DFT results

Compound, Space group, Theory, Result, experimental value
Hf2Ti3S2, C2/m, r2SCAN, formation energy from the elements -0.9 eV per atom, -
TbWB₄, Cmmm, PBE, G 195.3 GPa; E-modulus 454 GPa, -
CdSO₄, I4₁/amd, r2SCAN, cell volume per atom 12 Å^3/atom, CdSO4 (Pmn21): volume = 12.12 Å³/atom (diffraction)
Li₃Lu₃C₂Cl₄, P3̄m1, r2SCAN, net spin moment 0.0 μB/atom, -
AgCuS, P4/nmm, r2SCAN, mass density 7.07 g/cc; decomposition energy ΔEd (compound minus competing phases) 77 meV atom⁻¹; cohesive energy of the solid 3.35 eV per atom; N(EF) 0.05 per eV per atom, "AgCuS (stromeyerite, Cmcm): density = 6.26 g/cm³"
Rb₂P₂S₆, Immm, r2SCAN+rVV10, net spin moment 0.0 μB/atom, -
Li2ZnGe, F-43m, HSE06, theoretical minimum direct energy gap 1.32 eV, -
La₄BiO₄I, Pmmn, r2SCAN+rVV10, net spin moment 0.0 μB/atom, -
SrLaTcN₄, P2₁/c, r2SCAN+rVV10, net spin moment 0.0 μB/atom, -
TlCuSb₂Te₄, Cmc2₁, r2SCAN+rVV10, theoretical minimum direct energy gap 0.35 eV, -
NaIn₄Br₅, Immm, HSE06, theoretical minimum direct energy gap 1.77 eV, -
Pb2Fe5O10, C2/m, r2SCAN, mass density 6.93 g/cc; decomposition energy ΔEd (compound minus competing phases) 33 meV atom⁻¹; cohesive energy of the solid 4.90 eV per atom; N(EF) 0.31 per eV per atom, -